DFT results

orthorhombic VPd₅ [No. 65] | r²SCAN | lattice constant a: 3.884 Å | lattice constant b: 11.66 Å | lattice constant c: 3.899 Å | density: 10.97 g/cm³ | mean distance to the nearest neighbour: 2.710 Å | shortest distance from V to its first shell of neighbours: 2.702 Å
monoclinic C₅H₅Br₅ [No. 14], at 4 GPa | r2SCAN+D3(BJ) | lattice constant a: 9.952 Å | lattice constant b: 7.910 Å | lattice constant c: 10.57 Å | density: 3.773 g/cm³ | mean distance to the nearest neighbour: 1.372 Å | shortest distance from C to its first shell of neighbours: 1.082 Å [expt.: C5H5Br5 (P21/c): a = 10.635, b = 8.46, c = 11.203 Å (single crystal, 150 K, single-crystal X-ray diffraction, on the paper's own axes)]
trigonal Sc₂H₂FBr₃ [No. 156] | HSE06+D3 | lattice constant a: 3.496 Å | lattice constant c: 13.09 Å | density: 4.204 g/cm³ | mean distance to the nearest neighbour: 2.323 Å
monoclinic Zr₂Ta₂NbFe [No. 12] | r²SCAN | lattice constant a: 8.777 Å | lattice constant b: 5.639 Å | lattice constant c: 5.211 Å | density: 10.32 g/cm³ | mean distance to the nearest neighbour: 2.745 Å | β of the conventional cell: 120.1 °
orthorhombic LaTaN₂O [No. 69], +3% uniaxial strain along [100] | r²SCAN | lattice constant a: 8.153 Å | lattice constant b: 7.978 Å | lattice constant c: 8.227 Å | density: 9.033 g/cm³ | mean distance to the nearest neighbour: 2.159 Å | shortest distance from O to its first shell of neighbours: 2.092 Å
hexagonal ScNiGa [No. 189], -3% uniaxial strain along [1-100] | r²SCAN | lattice constant a: 6.660 Å | lattice constant c: 3.511 Å | density: 6.278 g/cm³ | mean distance to the nearest neighbour: 2.544 Å | shortest distance from Ga to its first shell of neighbours: 2.448 Å | longest distance from Ga to its first shell of neighbours: 3.020 Å
α-Bi₂O₃, +1.5% biaxial strain in the (001) plane | r²SCAN | lattice constant a: 5.969 Å | lattice constant b: 8.303 Å | lattice constant c: 7.477 Å | density: 9.099 g/cm³ | mean distance to the nearest neighbour: 2.158 Å | shortest distance from Bi to its first shell of neighbours: 2.129 Å [expt.: Bi2O3 (monoclinic alpha, P21/c): a = 5.849, b = 8.166, c = 7.51 Å (P21/c setting, on the paper's own axes); unstrained Bi2O3 (α (bismite), P21/c): density 9.371 g/cm³ (298 K, X-ray density)]
hexagonal Mn₃Sn [No. 194] | PBEsol | lattice constant a: 5.366 Å | lattice constant c: 4.248 Å | density: 8.887 g/cm³ | mean distance to the nearest neighbour: 2.495 Å | shortest distance from Mn to its first shell of neighbours: 2.430 Å | longest distance from Mn to its first shell of neighbours: 2.936 Å
hexagonal NaYO₂ [No. 194], at 10 GPa | PBEsol | lattice constant a: 3.296 Å | lattice constant c: 10.72 Å | density: 4.738 g/cm³ | mean distance to the nearest neighbour: 2.282 Å | mean distance from the Na site to its 6 nearest neighbours: 2.431 Å
orthorhombic Fe₂TlTe₃ [No. 63], spins parallel | PBEsol | lattice constant a: 9.773 Å | lattice constant b: 12.27 Å | lattice constant c: 5.034 Å | density: 7.688 g/cm³ | mean distance to the nearest neighbour: 2.628 Å
hexagonal NaNbS₂ [No. 187] | HSE06 | lattice constant a: 3.385 Å | lattice constant c: 7.155 Å | density: 4.211 g/cm³ | mean distance to the nearest neighbour: 2.574 Å
monoclinic ordered CaAuGa₁.₅Al₀.₅ [No. 8], at 8 GPa | r²SCAN | lattice constant a: 10.04 Å | lattice constant b: 4.377 Å | lattice constant c: 6.565 Å | density: 8.181 g/cm³ | mean distance to the nearest neighbour: 2.659 Å | shortest distance from Au to its first shell of neighbours: 2.585 Å
triclinic C₁₀H₆Se₂ [No. 2], at 0.5 GPa | HSE06+D3 | lattice constant a: 5.660 Å | lattice constant b: 7.762 Å | lattice constant c: 9.930 Å | density: 2.244 g/cm³ | mean distance to the nearest neighbour: 1.237 Å | shortest distance from Se to its first shell of neighbours: 1.868 Å
CaAg2C2O6 [P-3] | r2SCAN+rVV10 | lattice constant a: 5.333 Å | lattice constant c: 5.795 Å | density: 4.372 g/cm³ | mean distance to the nearest neighbour: 1.570 Å
orthorhombic SrCu₂O₃ [No. 65] | r²SCAN | lattice constant a: 3.932 Å | lattice constant b: 11.50 Å | lattice constant c: 3.516 Å | density: 5.486 g/cm³ | mean distance to the nearest neighbour: 2.019 Å | shortest distance from O to its first shell of neighbours: 1.895 Å [expt.: a = 3.93 Å (290 K, powder X-ray diffraction, on the paper's own axes)]
tetragonal Mn₂FeGa [No. 123] | PBEsol | lattice constant a: 3.816 Å | lattice constant c: 3.186 Å | density: 8.428 g/cm³ | mean distance to the nearest neighbour: 2.486 Å
PPbF7 [P-1] | r2SCAN+rVV10 | lattice constant a: 4.549 Å | lattice constant b: 7.054 Å | lattice constant c: 7.224 Å | density: 5.671 g/cm³ | mean distance to the nearest neighbour: 1.767 Å
orthorhombic Zr₂CoNi₃Ge₃ [No. 38], +1% biaxial strain in the (001) plane | r²SCAN | lattice constant a: 3.967 Å | lattice constant b: 10.09 Å | lattice constant c: 6.446 Å | density: 8.177 g/cm³ | mean distance to the nearest neighbour: 2.483 Å | shortest distance from Ni to its first shell of neighbours: 2.387 Å
cubic SrPtGe [No. 198] | r²SCAN | lattice constant a: 6.629 Å | density: 8.102 g/cm³ | mean distance to the nearest neighbour: 2.691 Å [expt.: a = 6.602 Å]
tetragonal BeHg₄Se₅ [No. 82] | r²SCAN | lattice constant a: 9.409 Å | lattice constant c: 5.994 Å | density: 7.550 g/cm³ | mean distance to the nearest neighbour: 2.461 Å | shortest distance from Be to its first shell of neighbours: 2.256 Å | longest distance from Be to its first shell of neighbours: 2.256 Å
cubic Sc₄Ir₃RhPt₄Zn₄ [No. 215] | r²SCAN | lattice constant a: 6.261 Å | density: 12.87 g/cm³ | mean distance to the nearest neighbour: 2.706 Å
beta-MoGe2 [I4/mmm], -0.8% uniaxial strain along [110] | r²SCAN | lattice constant a: 3.308 Å | lattice constant c: 8.206 Å | density: 8.923 g/cm³ | mean distance to the nearest neighbour: 2.663 Å | shortest distance from Mo to its first shell of neighbours: 2.680 Å | longest distance from Mo to its first shell of neighbours: 2.776 Å [expt.: unstrained MoGe2 (MoSi2 type, I4/mmm): a = 3.31 Å (high-temperature phase); unstrained MoGe2 (β, MoSi2 type, I4/mmm): density 8.91 g/cm³ (calculated from X-ray cell)]
hexagonal Ti₃AlC₂ [No. 194] | r²SCAN | lattice constant a: 3.069 Å | lattice constant c: 18.63 Å | density: 4.252 g/cm³ | mean distance to the nearest neighbour: 2.230 Å | shortest distance from C to its first shell of neighbours: 2.072 Å | longest distance from C to its first shell of neighbours: 2.194 Å [expt.: a = 3.08 Å (powder XRD), density 4.25 g/cm³ (hexagonal)]
pentaerythritol (C₅H₁₂O₄), at 4 GPa | HSE06+D3 | lattice constant a: 5.881 Å | lattice constant c: 7.808 Å | density: 1.675 g/cm³ | mean distance to the nearest neighbour: 1.071 Å | shortest distance from O to its first shell of neighbours: 0.989 Å | longest distance from O to its first shell of neighbours: 0.989 Å [expt.: C5H12O4 (I-4) at ambient pressure: a = 6.087, c = 8.496 Å (15 K, diffraction)]
tetragonal NaBiS₂ [No. 141], +1% uniaxial strain along [110] | PBEsol | lattice constant a: 5.637 Å | lattice constant c: 11.61 Å | density: 5.333 g/cm³ | mean distance to the nearest neighbour: 2.802 Å | shortest distance from S to its first shell of neighbours: 2.796 Å | longest distance from S to its first shell of neighbours: 3.008 Å
monoclinic Mo₃SSe₅ [No. 8] | r2SCAN+D3(BJ) | lattice constant a: 13.03 Å | lattice constant b: 3.283 Å | lattice constant c: 9.961 Å | density: 6.581 g/cm³ | mean distance to the nearest neighbour: 2.482 Å | β of the conventional cell: 122.1 °
chalcopyrite CdSiAs₂ | HSE06 | lattice constant a: 5.913 Å | lattice constant c: 10.95 Å | density: 5.037 g/cm³ | mean distance to the nearest neighbour: 2.435 Å | shortest distance from As to its first shell of neighbours: 2.363 Å | longest distance from As to its first shell of neighbours: 2.651 Å [expt.: a = 5.884, c = 10.882 Å (chalcopyrite, 298 K), density 5.12 g/cm³ (chalcopyrite, X-ray density, X-ray diffraction)]
tetragonal LiAg₂SbSe₄ [No. 82] | r²SCAN | lattice constant a: 6.037 Å | lattice constant c: 11.71 Å | density: 5.138 g/cm³ | mean distance to the nearest neighbour: 2.556 Å
zircon-type LuVO₄, -0.5% uniaxial strain along [110] | r²SCAN | lattice constant a: 7.029 Å | lattice constant c: 6.233 Å | density: 6.254 g/cm³ | mean distance to the nearest neighbour: 1.800 Å | shortest distance from V to its first shell of neighbours: 1.710 Å | longest distance from V to its first shell of neighbours: 1.710 Å [expt.: unstrained LuVO4 (zircon type, I41/amd): density 6.23 g/cm³; unstrained LuVO4 (zircon, I41/amd): a = 7.026, c = 6.231 Å]
famatinite-type Cu₃AsSe₄ | r²SCAN | lattice constant a: 5.567 Å | lattice constant c: 11.05 Å | density: 5.636 g/cm³ | mean distance to the nearest neighbour: 2.393 Å | shortest distance from Se to its first shell of neighbours: 2.381 Å | longest distance from Se to its first shell of neighbours: 2.454 Å [expt.: a = 5.57, c = 10.957 Å (tetragonal, sphalerite-like), density 5.61 g/cm³]
rhombohedral ordered In₀.₈₇₅Ga₀.₁₂₅P₀.₆₂₅Sb₀.₃₇₅ [No. 160], -0.75% biaxial strain in the (0001) plane | r²SCAN | lattice constant a: 4.274 Å | lattice constant c: 85.09 Å | density: 5.156 g/cm³ | mean distance to the nearest neighbour: 2.567 Å | shortest distance from Ga to its first shell of neighbours: 2.363 Å | longest distance from Ga to its first shell of neighbours: 2.632 Å
rock-salt InTe, at 1.5 GPa | r²SCAN | lattice constant a: 6.168 Å | density: 6.860 g/cm³ | mean distance to the nearest neighbour: 3.084 Å | mean distance from the Te site to its 6 nearest neighbours: 3.084 Å [expt.: InTe (Fm-3m) at ambient pressure: a = 6.177 Å (298 K); InTe (tetragonal, I4/mcm) at ambient pressure: density 6.29 g/cm³]